r2SCAN meta-GGA gives RbMo3Te3 (#176) a volume of 29 Å³ per atom.
r²SCAN+U predicts that magnesium metaborate (MgB2O4) (#7) has a volume of 8 Å³ per atom.
r2SCAN meta-GGA predicts that VMn2P (#225) has a bulk modulus of 289 GPa.
r2SCAN meta-GGA gives Cs2AuSn (#111) a density of 5.42 g/cm³, an energy above competing phases of 59 meV/atom and a cohesive energy of 2.34 eV/atom.
r2SCAN meta-GGA predicts that Th3Mn2Co3Al (#38) has a largest atomic moment of 3.56 μB, a magnetisation of 0.59 T, a size of the spin polarisation at Fermi level of 0.0 % and a lead of parallel spins over the best other order of 8 meV per magnetic atom.
r2SCAN meta-GGA predicts that θ-TaN (P-6m2) (no spin) has an energy of formation of -1.3 eV per atom. Experiment gives TaN (phase not stated) a formation enthalpy of -252.4 kJ/mol (298 K).
r2SCAN meta-GGA predicts that layered Li2MnO3 (C2/m) has an energy of formation of -2.3 eV per atom. Experimentally, it has a formation enthalpy of -1230 kJ/mol, or -2.13 eV/atom (powder, quoted experimental value).
r2SCAN meta-GGA predicts that wurtzite-stannite Cu2MnSiS4 has a largest atomic moment of 4.17 μB, a magnetisation of 0.00 T and a lead of parallel spins over the best other order of -6 meV per magnetic atom. Experimentally, it has an ordered moment of 4.1 μB (for Mn, give or take 0.1, at 2 K, by neutron diffraction, on a powder).
r2SCAN meta-GGA gives MgVO3 (#148) a volume of 10 Å³ per atom. In experiments on MgVO3 (Cmmm), the volume is 13.88 Å³/atom (diffraction).
r²SCAN+rVV10 predicts that UMnC2 (#62) has a largest atomic moment of 2.22 μB, a magnetisation of 0.00 T, a size of the spin polarisation at Fermi level of 0.0 % and a lead of parallel spins over the best other order of -15 meV per magnetic atom.
r2SCAN meta-GGA predicts that Li6NbPS8 (#111) has a volume of 21 Å³ per atom.
DFT (PBE) predicts that Na2PtO2 (Immm) has a net moment of 0.0 μB per atom.
r2SCAN meta-GGA gives Ti3Ni (I-42m) a largest atomic moment of 0.42 μB, a magnetisation of 0.00 T, a size of the spin polarisation at Fermi level of 0.0 % and a lead of parallel spins over the best other order of -6 meV per magnetic atom.
r2SCAN meta-GGA gives MnTcO4 (P21/c) a net moment of 0.0 μB per atom.
the learned potential PET-OMATPES, at its own relaxed structure and not DFT's gives MnThF6 (#225) a volume, as a learned potential alone relaxes it of 20.45 Å³ per atom, a formation energy, as a learned potential alone relaxes it of -3.788 eV per atom and an energy above rivals, as a learned potential alone relaxes it of 95 meV per atom.
rev-vdW-DF2 gives RbNaO (#129) an energy of formation of -1.2 eV per atom.
r2SCAN meta-GGA predicts that LiRhIn (#47) has a net moment of 0.0 μB per atom.
r²SCAN+U predicts that La2FeReO8 (I-4) has an energy of formation of -2.6 eV per atom.
r²SCAN+rVV10 gives magnesium monosulfide (MgS) (#194) a net moment of 0.0 μB per atom.
r2SCAN meta-GGA gives anhydrous potassium alum (KAl(SO4)2) (#164) a density of 2.64 g/cm³, an energy above competing phases of 37 meV/atom and a cohesive energy of 4.78 eV/atom. In the lab, KAl(SO4)2 (anhydrous alum, trigonal P321) shows a density of 2.796 g/cm³.
r2SCAN meta-GGA predicts that SrEuNBr (#186) (remark: the magnetic order is undecided) has a net moment of 1.8 μB per atom.
r2SCAN meta-GGA predicts that tetrapotassium divanadate (K4V2O7) (#12) has a density of 2.72 g/cm³, an energy above competing phases of -9 meV/atom and a cohesive energy of 4.98 eV/atom.
r2SCAN meta-GGA predicts that UGeSe (I4/mmm) has an energy of formation of -1.1 eV per atom.
r2SCAN meta-GGA gives TlScF6 (#148) a shear modulus of 18 GPa and a Young's modulus of 39 GPa.
a test of r²SCAN+U's magnetic order (no splitting calculated) predicts that Nd2CoPtO6 (#14) has a mean altermagnetic splitting in HSE06 of 0.000 eV.
r2SCAN meta-GGA predicts that V3O5(OH) (#8) has a density of 4.63 g/cm³, an energy above competing phases of 25 meV/atom, a cohesive energy of 5.75 eV/atom and a states at Fermi level of 0.27 per eV per atom.
r2SCAN meta-GGA predicts that Mg2Cd3S5 (#160) has an energy of formation of -1.1 eV per atom.
r2SCAN meta-GGA predicts that K2BaSnSe4 (#121) has an energy of formation of -1.4 eV per atom.
r²SCAN+rVV10 predicts that Mg2Cd2TeS3 (#26) has a volume of 26 Å³ per atom.
r²SCAN+U gives BaCaCo2O5 (#99) a volume of 12 Å³ per atom.
r2SCAN meta-GGA gives SrMgHgSn (#216) a computed band gap of 0.2 eV.
r²SCAN with independent particles and HSE06's gap gives Rb3InV2O8 (P-3m1) (gap: HSE06, wavelength: 589, thickness: 500) an electronic permittivity by independent particles of 3.38.